With SevenNet-l3i5 (machine-learned potential), we obtain for PdPtIr₂Si₄ (Pm, no. 6) a Hill shear modulus of 34.91 GPa and a Young's modulus (Voigt–Reuss–Hill average) of 97.85 GPa. With SevenNet-0 (machine-learned potential), we obtain for MoP2 (C2/m) a Hill shear modulus of 44.91 GPa and a Young's modulus (Voigt–Reuss–Hill average) of 124.1 GPa. With PET-MAD-S 1.6 (machine-learned potential), we obtain for In6Se7 (P21/m) a Hill shear modulus of 19.11 GPa, a Young's modulus (Voigt–Reuss–Hill average) of 49.31 GPa, a ν (Hill average) of 0.291, a longitudinal acoustic velocity (polycrystalline average) of 3.274 km s⁻¹, a vt (polycrystal) of 1.779 km s⁻¹ and a θD from the mean sound velocity of 198.8 K. Calculations on PbCa₂H₆ (P-3m1, no. 164) with PBE yield a Hill shear modulus of 23.66 GPa, a Young's modulus (Voigt–Reuss–Hill average) of 58.66 GPa, a c11 of 69.15 GPa, a c12 of 19.92 GPa, a c13 of 22.69 GPa and a c33 of 69.21 GPa. With PBE, we obtain for Hg3SeTe2 (P3m1) (on the lattice of Cd3SeTe2) (remark: doubtful: the k-mesh, or the interpolation on it, may be too coarse) a Hill shear modulus of 12.07 GPa, a Young's modulus (Voigt–Reuss–Hill average) of 32.91 GPa, a c11 of 60.00 GPa, a c12 of 32.93 GPa, a ν (Hill average) of 0.364 and a longitudinal acoustic velocity (polycrystalline average) of 2.720 km s⁻¹. Calculations on Ti₂SnO₆ (C2, no. 5) with SevenNet-l3i5+D3(BJ) (machine-learned potential) yield a Hill shear modulus of 6.58 GPa, a Young's modulus (Voigt–Reuss–Hill average) of 15.78 GPa, a ν (Hill average) of 0.200, a longitudinal acoustic velocity (polycrystalline average) of 2.315 km s⁻¹, a vt (polycrystal) of 1.418 km s⁻¹ and a θD from the mean sound velocity of 179.5 K. Calculations on K₅RbBr₆ (C2/m, no. 12) with MACE-MPA-0+D3(BJ) (machine-learned potential) yield a Hill shear modulus of 8.07 GPa and a Young's modulus (Voigt–Reuss–Hill average) of 20.93 GPa. With LDA, we obtain for rock-salt InN (Fm-3m) a Hill shear modulus of 109.9 GPa, a Young's modulus (Voigt–Reuss–Hill average) of 276.2 GPa, a c11 of 306.6 GPa, a c12 of 130.9 GPa and a c44 of 127.6 GPa. With r2SCAN, we obtain for TaNbBi2 (Imm2) a Hill shear modulus of 42.94 GPa, a Young's modulus (Voigt–Reuss–Hill average) of 115.2 GPa, a ν (Hill average) of 0.341, a longitudinal acoustic velocity (polycrystalline average) of 3.769 km s⁻¹, a vt (polycrystal) of 1.851 km s⁻¹ and a θD from the mean sound velocity of 217.9 K. Calculations on Ta2VN3 (P-6) with PET-OMat-S (machine-learned potential) yield a Hill shear modulus of 149.4 GPa, a Young's modulus (Voigt–Reuss–Hill average) of 380.9 GPa, a c11 of 464.3 GPa, a c12 of 211.5 GPa, a c13 of 150.5 GPa and a c33 of 583.5 GPa. With PET-MAD-S 1.6 (machine-learned potential), we obtain for Na2AlBC2 (P-6m2) a Hill shear modulus of 37.75 GPa, a Young's modulus (Voigt–Reuss–Hill average) of 100.5 GPa, a c11 of 237.7 GPa, a c12 of 196.4 GPa, a c13 of 0.44 GPa and a c33 of 142.5 GPa. With PET-OMat-S (machine-learned potential), we obtain for WTiO₅ (Pmn2₁, no. 31) a Hill shear modulus of 60.41 GPa and a Young's modulus (Voigt–Reuss–Hill average) of 160.8 GPa. With CHGNet 0.3.0 (machine-learned potential), we obtain for omega-Zr (P6/mmm, no. 191) a Hill shear modulus of 9.98 GPa, a Young's modulus (Voigt–Reuss–Hill average) of 28.93 GPa, a c11 of 123.3 GPa, a c12 of 88.90 GPa, a c13 of 80.25 GPa and a c33 of 121.5 GPa. Experimentally, it has a shear modulus of 45.1 GPa (ultrasonic interferometry at 6.9-10.9 GPa) and a Young's modulus of 118.3 GPa (ultrasonic velocities). With PBEsol, we obtain for tetragonal HfO₂ (remark: doubtful) a Hill shear modulus of 77.92 GPa, a Young's modulus (Voigt–Reuss–Hill average) of 207.7 GPa, a c11 of 402.3 GPa, a c12 of 244.9 GPa, a c13 of 70.79 GPa and a c33 of 341.4 GPa. In the lab, HfO2 (P21/c) shows a shear modulus of 109.2 GPa (powder, sonic resonance at room temperature). In the lab, HfO2 (monoclinic, P21/c) shows a Young's modulus of 240 GPa (298 K). With SevenNet-0+D3(BJ) (machine-learned potential), we obtain for Mg₂SbBr (R3m, no. 160) (remark: doubtful: it relaxed to a cell whose proportions differ from the given one's by over 8%) a Hill shear modulus of 6.62 GPa, a Young's modulus (Voigt–Reuss–Hill average) of 18.44 GPa, a c11 of 38.35 GPa, a c12 of 23.57 GPa, a c13 of 21.92 GPa and a c33 of 47.12 GPa. Calculations on stishovite (SiO₂) with r2SCAN yield a Hill shear modulus of 226.5 GPa, a Young's modulus (Voigt–Reuss–Hill average) of 546.6 GPa, a c11 of 452.9 GPa, a c12 of 202.8 GPa and a c13 of 195.6 GPa. In the lab, SiO2 (P42/mnm) shows a shear modulus of 220 GPa (stishovite (rutile structure), 298 K, isotropic average), a Young's modulus of 536.2 GPa (single crystal, Hill average of measured single-crystal constants), a C11 of 453 GPa (stishovite (rutile structure), 298 K), a C12 of 207 GPa (stishovite, Brillouin scattering) and a C13 of 203 GPa (stishovite (rutile structure), 298 K).